Simulation summary

With hybrid DFT (HSE06), we obtain for orthorhombic ScHf2NiCu2Al3 (Amm2, orthorhombic) a density of states N(E) averaged over approximately EF ± 0.2 eV of 0.429 states/eV per atom.

With DFT-LDA, we obtain for the (311) surface of Pt3Al (Pm-3m) (7.0 Å film) (remark: doubtful: it includes the strain energy of another functional's geometry) a surface energy γ of 2.34 J/m^2.

With SevenNet-l3i5 (machine-learned potential), we obtain for monoclinic CsHgFCl2 (P21/m, monoclinic) (remark: without LO-TO splitting) a highest optical phonon frequency at Γ of 399 cm^-1.

With hybrid DFT (HSE06), we obtain for cotunnite PbCl2 an a-axis length of 7.948 angstrom, a unit cell dimension b of 4.182 angstrom, a cell parameter along the c axis of 10.23 angstrom, a crystal density of 5.431 g/cm^3, a ⟨dNN⟩ of 2.840 angstrom and a separation of the closest pair of atoms of 2.826 angstrom. Experimentally, PbCl2 (Pnma) has a = 7.608, b = 4.525, c = 9.03 Å (diffraction, on the paper's own axes) and a density of 5.906 g/cm³ (cotunnite (Pnmb), 299 K, X-ray diffraction).

With DFT (PBEsol), we obtain for monoclinic Ta2NbSbO10 (Pm, monoclinic) a bulk modulus B0 of 25 GPa.

Calculations on a P atom occupying a Si lattice site (PSi) (site 3 of 7) in monoclinic Ge5Si7 (Pm, monoclinic) (substituted fraction x = 1/14) with DFT (r2SCAN) yield an a-axis length of 5.492 angstrom, a unit cell dimension b of 3.927 angstrom, a cell parameter along the c axis of 11.69 angstrom, an average of the 4 shortest interatomic distances from the doping site of 2.367 angstrom and a per-atom volume change ΔV/V0 of -0.775 %.

With PET-OMat-S (machine-learned potential), we obtain for tetragonal Mn2Ge (I4/mmm, tetragonal) an atomic volume of 13.5 Å³/atom.

Calculations on monoclinic NbVO5 (C2/m, monoclinic) with DFT (PBEsol) yield a calculated largest energy gap near the Fermi level of 2.238 eV and a calculated occupied-unoccupied gap of 2.238 eV.

Calculations on tetragonal TiCo3 (I4/mmm, tetragonal) with SevenNet-0 (machine-learned potential) yield an atomic volume of 11.6 Å³/atom. In experiments on TiCo3 (Pm-3m), the volume is 11.80 Å³/atom (diffraction).

With DFT (r2SCAN), we obtain for a film, in (100) orientation, of CuAsSe2 (approximately 8 Å thick, indexed in the ordered unit cell, with Bi on the outermost As sites) a calculated Eg (direct) of 0.676 eV.

With DFT (PBEsol), we obtain for YTi2Ru3 (P4/mmm) an elastic modulus C33 of 315.2 GPa, an elastic modulus C44 of 60.56 GPa, a ν (Hill average) of 0.316, a polycrystalline longitudinal sound velocity of 5.787 km/s, a polycrystalline shear wave velocity of 3.004 km/s and a θD from the mean sound velocity of 400.3 K.

With hybrid DFT (HSE06), we obtain for the (11-20) surface of Ta2RuNiSi2 (R3m) (6.1 Å film) a calculated electronic band gap of 0.00 eV.

With DFT (PBEsol), we obtain for a (110)-oriented tetragonal Ru2PtCuAl2 surface (P4/mmm, tetragonal) (d_slab = 8.5 Å) a WF of 4.83 eV.

With DFT (r2SCAN), we obtain for a Cu atom occupying a Sc lattice site (CuSc) in rock-salt ScS (Fm-3m, cubic) (substituted fraction x = 1/16) an a-axis length of 5.217 angstrom, an average of the 6 shortest interatomic distances from the doping site of 2.588 angstrom and a per-atom volume change ΔV/V0 of 0.451 %.

With HISS, we obtain for a (100)-oriented tetragonal TiIrCoGe surface (I-4m2, tetragonal) (d_slab = 3.8 Å) a calculated electronic band gap of 0.00 eV.

With HISS, we obtain for a (110)-oriented monoclinic W5Ag2 surface (C2/m, monoclinic) (d_slab = 13.1 Å) a density of states N(E) averaged over approximately EF ± 0.2 eV of 0.500 states/eV per atom.

With DFT (PBEsol), we obtain for rhombohedral NiAgCu4Al2 (R3m, rhombohedral) an E_form of -0.16 eV per atom.

Calculations on Fe substituting for Pt (site 2 of 2) in Pt3AuZn4 (P4/mmm) (1 in 12) with r2SCAN+rVV10 yield a density of states N(E) averaged over approximately EF ± 0.4 eV of 0.272 states/eV per atom, a spin polarization ratio near the Fermi energy of -12.78 %, a total spin moment ms of the cell of 2.351 μB and a largest local magnetic moment (spin contribution) of 2.735 μB.

With DFT (r2SCAN), we obtain for a (110)-oriented tetragonal Sc5MnCu4 surface (P4/mmm, tetragonal) (d_slab = 4.5 Å) a WF of 3.48 eV.

Calculations on rhombohedral KIrS2 (R3m, rhombohedral) with DD-RSH-CAM yield a calculated largest energy gap near the Fermi level of 2.685 eV and a calculated occupied-unoccupied gap of 2.685 eV.

Calculations on Zr7TaC4N4 (Pm) with DFT (r2SCAN) yield an a-axis length of 7.799 angstrom, a unit cell dimension b of 3.213 angstrom and a cell parameter along the c axis of 7.864 angstrom.

Calculations on the (110) surface of TiTaWRu (P4mm) (13.3 Å film) with DFT (r2SCAN) yield a surface energy γ of 2.98 J/m^2.

With PET-MAD-S 1.6 (machine-learned potential), we obtain for a (0001)-oriented rhombohedral Mg3Au2Ag2 surface (R-3m, rhombohedral) (d_slab = 13.4 Å) a surface energy γ of 1.03 J/m^2.

Calculations on Hf5ZrO2 (C2) with MACE-MPA-0 (machine-learned potential) yield a bulk modulus B0 of 171 GPa.

Calculations on a Si atom occupying an As lattice site (SiAs) in hexagonal CeNiAs (P-6m2, hexagonal) (substituted fraction x = 1/8) with PBEsol+SOC yield a density of states N(E) averaged over approximately EF ± 0.4 eV of 2.325 states/eV per atom, a total spin moment ms of the cell of 4.097 μB, a largest local magnetic moment (spin contribution) of 0.444 μB and a largest single-atom μ_orb (magnitude) of 0.255 μB.

Calculations on the (101) surface of RbSrCl2Br (P4/mbm) (7.0 Å film) with DFT-LDA (remark: doubtful: the cells may differ in a second way, such as a distortion that only some of them made, so their differences needn't come from the stated change) yield a CBM depth below vacuum of 2.02 eV.

With hybrid DFT (HSE06), we obtain for NbB2 (P-3m1) a density of states N(E) averaged over approximately EF ± 0.4 eV of 0.288 states/eV per atom.

With r2SCAN+rVV10, we obtain for Ta2Zn3Al3 (Pmmm) a density of states N(E) averaged over approximately EF ± 0.4 eV of 0.293 states/eV per atom.

With hybrid DFT (HSE06), we obtain for the (110) surface of V4MoMn5 (P4/mmm) (8.1 Å film) a calculated electronic band gap of 0.00 eV.

Calculations on a neutral Xe interstitial in PdZn2F6 (P-31m) (27-atom cell) with hybrid DFT (HSE06) (remark: doubtful: a missing or small moment may come from starting with too little spin, or none) yield a density of states N(E) averaged over approximately EF ± 0.4 eV of 0.000 states/eV per atom.

With DFT (r2SCAN), we obtain for substitutional Mo (MoCu) in cubic Cu (Fm-3m, cubic) (substituted fraction x = 1/27) (remark: doubtful) a total spin moment ms of the cell of 2.917 μB and a largest local magnetic moment (spin contribution) of 1.506 μB.

Calculations on orthorhombic ordered Ta0.5Nb0.5NiSi (Pmn21, orthorhombic) with WC yield an atomic volume of 13.3 Å³/atom.